Calculated properties

PET-OMat-S (machine-learned potential) run on As₂HgO₆ (P3̄1m, trigonal), +2.25% biaxial strain in the (0001) plane (remark: without LO-TO splitting) finished: highest optical phonon frequency at Γ = 675 1/cm
GGA-PBEsol run on ordered Zr₀.₅Ti₀.₅Si (Pmmm, orthorhombic) (remark: without LO-TO splitting) finished: highest optical phonon frequency at Γ = 373 1/cm
DFT-LDA run on MoSe₃TeW (P3m1, trigonal), -2.25% uniaxial strain along [1-100] (remark: without LO-TO splitting) finished: highest optical phonon frequency at Γ = 347 1/cm
rev-vdW-DF2 run on MoNbSSe₃ (P3m1, trigonal) (remark: without LO-TO splitting) finished: highest optical phonon frequency at Γ = 376 1/cm
PET-OMAD-S (machine-learned potential) run on L12 AuPd₃ (Pm3̄m, cubic), +1% biaxial strain in the (110) plane (remark: without LO-TO splitting) finished: highest optical phonon frequency at Γ = 207 1/cm
PET-MAD-S 1.6 (machine-learned potential) run on BiGePd₂ (Cm, monoclinic) (remark: without LO-TO splitting) finished: highest optical phonon frequency at Γ = 194 1/cm
GGA-PBE run on marcasite-type OsP₂ (remark: without LO-TO splitting) finished: highest optical phonon frequency at Γ = 524 1/cm
PET-MAD-S 1.6 (machine-learned potential) run on AlCuNb₂ (Pmmm, orthorhombic) (remark: without LO-TO splitting) finished: highest optical phonon frequency at Γ = 346 1/cm
DFT-LDA run on Cu₂GaInO₄ (P2/m, monoclinic), -2% uniaxial strain along [100] (remark: without LO-TO splitting) finished: highest optical phonon frequency at Γ = 708 1/cm
GGA-PBEsol run on ordered Mg₀.₅Zn₀.₅O (P6̄m2, hexagonal), +0.8% uniaxial strain along [0001] (remark: without LO-TO splitting) finished: highest optical phonon frequency at Γ = 514 1/cm
PET-OMat-S (machine-learned potential) run on AlN, -1.6% uniaxial strain along [0001] (remark: without LO-TO splitting) finished: highest optical phonon frequency at Γ = 720 1/cm; vs expt.: AlN (F-43m): highest zone-centre phonon 646 cm⁻¹ (film, infrared spectroscopic ellipsometry)
PET-MAD-S 1.6 (machine-learned potential) run on Ge₁₁Pb (P3m1, trigonal) (remark: without LO-TO splitting) finished: highest optical phonon frequency at Γ = 280 1/cm
r²SCAN run on CsCl-type RuSi (remark: without LO-TO splitting) finished: highest optical phonon frequency at Γ = 235 1/cm
GGA-PBE run on AgNO₃ (R3̄c, rhombohedral), on the lattice of NaNO3 (remark: without LO-TO splitting) finished: highest optical phonon frequency at Γ = 1264 1/cm
PET-OMAD-S (machine-learned potential) run on NaTl-type LiZn (Fd-3m) (remark: without LO-TO splitting) finished: highest optical phonon frequency at Γ = 411 1/cm
PBE+D3(BJ) run on Bi2Te2S (R3m) (remark: without LO-TO splitting) finished: highest optical phonon frequency at Γ = 199 1/cm
GGA-PBE run on In4GaAs2Bi3 (I-4m2) (remark: doubtful: differences from other cells or methods may come from unequal k-meshes, smearings or other settings; without LO-TO splitting) finished: highest optical phonon frequency at Γ = 193 1/cm
SevenNet-l3i5 (machine-learned potential) run on O₂V, 2D sheet (remark: without LO-TO splitting) finished: highest optical phonon frequency at Γ = 751 1/cm
DFT-LDA run on HgSTeZn (Pmm2, orthorhombic) (remark: without LO-TO splitting) finished: highest optical phonon frequency at Γ = 255 1/cm
vdW-DF-cx run on CdMgO₄Zn₂ (Amm2, orthorhombic), +1.6% uniaxial strain along [010] (remark: without LO-TO splitting) finished: highest optical phonon frequency at Γ = 583 1/cm
GGA-PBE run on cubic O₃PbZr (Pm3̄m, cubic) (remark: without LO-TO splitting) finished: highest optical phonon frequency at Γ = 518 1/cm
GGA-PBEsol run on wurtzite CdS, at 1 GPa (remark: without LO-TO splitting) finished: highest optical phonon frequency at Γ = 303 1/cm; vs expt.: CdS (F-43m): highest zone-centre phonon 246 cm⁻¹ (film, 4.1 nm, 100 K, in situ resonant Raman)
rVV10 run on NbS₄Sb (P6̄m2, hexagonal) (remark: without LO-TO splitting) finished: highest optical phonon frequency at Γ = 356 1/cm
CHGNet 0.3.0+D3(BJ) (machine-learned potential) run on Br₃Si (C2/m, monoclinic), +1.12% shear strain between [100] and [010] (remark: without LO-TO splitting) finished: highest optical phonon frequency at Γ = 433 1/cm
EAM (force field) run on Al₂Co (P3̄m1, trigonal) (remark: doubtful: it relaxed to a cell whose proportions differ from the given one's by over 8%; without LO-TO splitting) finished: highest optical phonon frequency at Γ = 291 1/cm
PET-OMAD-S (machine-learned potential) run on ordered AlAs₀.₅Sb₀.₅ (P4/mmm, tetragonal), at 4 GPa (remark: without LO-TO splitting) finished: highest optical phonon frequency at Γ = 293 1/cm
PET-OMat-S (machine-learned potential) run on Ge₅Na (P4̄2₁m, tetragonal) (remark: without LO-TO splitting) finished: highest optical phonon frequency at Γ = 269 1/cm
GGA-PBEsol run on O₄TaY (Cmmm, orthorhombic) (remark: without LO-TO splitting) finished: highest optical phonon frequency at Γ = 803 1/cm; vs expt.: O4TaY (C2/c): highest zone-centre phonon 825 cm⁻¹ (powder, Raman at room temperature)
rigid-ion Morse (force field) run on Mg2Zn5O7 (Cm) (remark: without LO-TO splitting) finished: highest optical phonon frequency at Γ = 662 1/cm
r²SCAN run on Ru₂Si₂Y (I4/mmm, tetragonal), at 12 GPa (remark: without LO-TO splitting) finished: highest optical phonon frequency at Γ = 461 1/cm
MACE-MPA-0+D3(BJ) (machine-learned potential) run on tetradymite-type Sb₂SeTe₂ (remark: without LO-TO splitting) finished: highest optical phonon frequency at Γ = 180 1/cm; vs expt.: highest zone-centre phonon 168 cm⁻¹ (rhombohedral tetradymite-type, 300 K, polarised micro-Raman)
GGA-PBEsol run on C₂CuGaSc (P4̄m2, tetragonal) (remark: without LO-TO splitting) finished: highest optical phonon frequency at Γ = 526 1/cm